Simulation summary

monoclinic Cu2HgSnSTe3 [No. 8], at 3 GPa; optB88-vdW; mean density of states in a window of roughly ±0.2 eV centred on EF: 0.071 states/eV per atom
AgCd2GaTe4 [I-42m], +0.5% biaxial strain in the (001) plane; DD-r²SCANH; computed smallest direct gap: 1.512 eV
tetragonal LiBeP [No. 129], uniaxial strain ∥ [001]: -0.75%; PET-OMAD-S (machine-learned potential); atomic volume: 12.7 Å3/atom; vs experiment: unstrained LiBeP (P4/nmm): volume = 13.15 Å³/atom (diffraction)
HfO2 [Pca21]; r2SCAN meta-GGA (remark: without LO-TO splitting); top zone-centre optical mode: 753 1/cm; vs experiment: HfO2 (monoclinic, P21/c): highest zone-centre phonon = 774 cm⁻¹ (highest Raman-active mode, Raman spectroscopy)
tetragonal BaCaRh2Ge2 [No. 99]; vdW-DF2 (remark: doubtful: it includes the strain energy of another functional's geometry); formation enthalpy: -0.61 eV per atom
rhombohedral ScSb3SeTe5 [No. 160]; r²SCAN+D3(BJ) (remark: without LO-TO splitting); top zone-centre optical mode: 237 1/cm
triclinic PtSe2Cl6 [No. 2]; HSE06+D3(BJ); computed energy gap: 2.99 eV
tetragonal PtRhAl2 [No. 139]; PET-OMat-S (machine-learned potential); formation enthalpy: -1.01 eV per atom
MgPb3Sn2Te6 [P3m1]; r2SCAN meta-GGA; atomic volume: 32.6 Å3/atom
tetragonal BaCuF4 [No. 127]; PBE0; net magnetic moment μ: 0.17 μB/atom
monoclinic Ba6SeSTe4 [No. 12]; DFT (PBEsol); bulk elastic modulus: 35 GPa
trigonal BaLaPd2P2 [No. 164]; revTPSS; atomic volume: 22.3 Å3/atom
monoclinic Sn3Se2Te [No. 15], at the lattice parameters of Pb3Se2Te; r2SCAN meta-GGA; ⟨dNN⟩: 2.956 Å; mean bond length between the Sn site and its 6 nearest neighbours: 3.155 Å
monoclinic Pb2CdSnSe4 [No. 10]; DFT (PBEsol); bulk elastic modulus: 57 GPa
tetragonal B2PAs [No. 122]; DFT (PBEsol); formation enthalpy: -0.23 eV per atom
Rb4TlF5 [I4]; r²SCAN+D4; static dielectric constant: 10.1